When PbSn3O4 (Cm) (at 0.5 GPa) is calculated with rev-vdW-DF2, the harmonic mean of the directional hole effective masses is 1.128 m_0.

When ZrHf₂GeO₈ (P-4m2) is calculated with PBE, the harmonic mean of the directional hole effective masses is 1.341 m_0.

When SiC (6H, P63mc) is measured, the hole mass is 1 m_e (p-type, Hall measurements). When 8H-SiC (P63mc) is calculated with PBE, the harmonic mean of the directional hole effective masses is 0.620 m_0.

We ran GLLB-SC on AlBN₂ (P3m1) and found that its harmonic mean of the directional hole effective masses is 0.831 m_0.

When NbZr₂AlO₈ (I-4) is calculated with r2SCAN (remark: doubtful), the harmonic mean of the directional hole effective masses is 2.228 m_0.

We ran WC on GaLaSrO₄ (I4mm) and found that its harmonic mean of the directional hole effective masses is 2.181 m_0.

When 3R beta-CuCNS (R3m) is calculated with PBE+D3, the harmonic mean of the directional hole effective masses is 0.674 m_0.

When Zn₅Mg₃O₈ (P3m1) (+3% shear strain between [11-20] and [0001]) is calculated with PBE, the harmonic mean of the directional hole effective masses is 0.907 m_0.

We ran LDA on CdCaI₄ (C2/m) (remark: doubtful) and found that its harmonic mean of the directional hole effective masses is 0.626 m_0.

When CsCl-type RbBr is calculated with PW91, the harmonic mean of the directional hole effective masses is 1.133 m_0.

We ran rev-vdW-DF2 on clinopyroxene MgGeO3 (C2/c) and found that its harmonic mean of the directional hole effective masses is 2.117 m_0.

We ran PBE+U+D4 on CuAuRb₂O₂ (C2/m) (remark: doubtful) and found that its harmonic mean of the directional hole effective masses is 0.684 m_0.

When WMoSe4 (P-6m2) (-0.8% biaxial strain in the (0001) plane) is calculated with TASK, the harmonic mean of the directional hole effective masses is 0.847 m_0.

When Sn₂Mg₄SiGeO₁₂ (R3) is calculated with r2SCAN+rVV10 (remark: doubtful), the harmonic mean of the directional hole effective masses is 2.341 m_0.

We ran PBE on InSc₅N₆ (P2/m) and found that its harmonic mean of the directional hole effective masses is 0.443 m_0.

We ran PBEsol on Cd₄MgSe₂Te₃ (I-4m2) and found that its harmonic mean of the directional hole effective masses is 0.191 m_0.

We ran GLLB-SC on Ga₂ZnSe₄ (I-4) (on the lattice of CdGa2Se4) and found that its harmonic mean of the directional hole effective masses is 0.428 m_0.

We ran PBEsol on Hf₂LaKO₆ (Pmm2) (remark: doubtful) and found that its harmonic mean of the directional hole effective masses is 1.910 m_0.

We ran r2SCAN on LiO₃Cl (Pnma) and found that its harmonic mean of the directional hole effective masses is 2.328 m_0.

We ran PBE+D3(BJ) on SnCdCa₂F₈ (P4mm) and found that its harmonic mean of the directional hole effective masses is 3.206 m_0.

We ran LDA on AuLi7O4 (R-3m) and found that its harmonic mean of the directional hole effective masses is 2.124 m_0.

We ran r2SCAN on Mo₃WS₃Te₅ (Pm) (+1.6% biaxial strain in the (001) plane) and found that its harmonic mean of the directional hole effective masses is 1.311 m_0.

When Cs2BiVO4 (C2) is calculated with PBE+U (remark: doubtful), the harmonic mean of the directional hole effective masses is 6.474 m_0.

When In4Se3S (P3m1) is calculated with PBEsol+D3, the harmonic mean of the directional hole effective masses is 0.139 m_0.

When WS2 (single layer, P63/mmc) is measured, the hole mass is 0.4 m_e (monolayer, film, 110 K, ARPES). We ran PBE+D3(BJ) on rhombohedral WS₂ (-1.5% biaxial strain in the (0001) plane) and found that its harmonic mean of the directional hole effective masses is 0.691 m_0, its E_strain is 7.805 meV/atom and its mean in-plane normal stress in the tension-positive convention is -4.792 GPa.

When ZnMg₃S₃Se (Pmm2) is calculated with PBE (remark: doubtful), the harmonic mean of the directional hole effective masses is 0.627 m_0.

When Pb2ZrTiO6 (Pmm2) is calculated with LAK (remark: doubtful), the harmonic mean of the directional hole effective masses is 0.609 m_0.

When GaInSc₂O₆ (P-3m1) (-0.8% biaxial strain in the (0001) plane) is calculated with PBEsol, the harmonic mean of the directional hole effective masses is 0.725 m_0, the E_strain is 2.054 meV/atom and the mean in-plane normal stress in the tension-positive convention is -3.328 GPa.

When SnGeSi₂O₈ (Pmmm) (+0.5% uniaxial strain along [010]) is calculated with PBEsol, the harmonic mean of the directional hole effective masses is 1.345 m_0, the E_strain is 0.256 meV/atom and the uniaxial stress σ (positive in tension) is 2.102 GPa.

When SnSi₃C₄ (P-43m) (-0.5% biaxial strain in the (111) plane) is calculated with PBEsol, the harmonic mean of the directional hole effective masses is 0.592 m_0, the E_strain is 0.944 meV/atom and the mean in-plane normal stress in the tension-positive convention is -2.536 GPa.

We ran SCAN on Mo₂SSe₃ (P-6m2) and found that its harmonic mean of the directional hole effective masses is 1.067 m_0.

When Ge2SiN4 (I-42d) is calculated with optB86b-vdW (remark: doubtful), the harmonic mean of the directional hole effective masses is 1.520 m_0.